Calculated properties

Y3TaO7 [Cmcm], +4.5% shear strain between [001] and [100]
functional: r²SCAN
hole effective mass (harmonic mean over directions): 1.792 mₑ
energy difference ΔE with respect to the unstrained lattice: 8.576 meV per atom
stress in shear: 4.612 GPa

orthorhombic HfTa2Co3Zn6 [Cmm2, #35]
functional: GGA-PBEsol
Debye temperature from elastic constants: 335.2 K

L12 trinickel aluminide
functional: MACE-MPA-0 (machine-learned potential)
Voigt–Reuss–Hill shear modulus: 75.22 GPa
Hill Young's modulus EH: 195.2 GPa
C11: 207.8 GPa
C12: 136.8 GPa
C44: 123.7 GPa
Poisson's ratio (Voigt–Reuss–Hill average): 0.297
expt.: shear modulus = 77.8 GPa (L1_2), Young's modulus = 203.1 GPa (L1_2), C11 = 223 GPa (single crystal, 300 K), C12 = 149 GPa, C44 = 125 GPa (quoted from Yoo), Poisson's ratio = 0.305 (polycrystal, 298 K)

Sr4Ag3Sn [Pmm2]
functional: PET-OMat-S (machine-learned potential)
volume: 33 Å^3/atom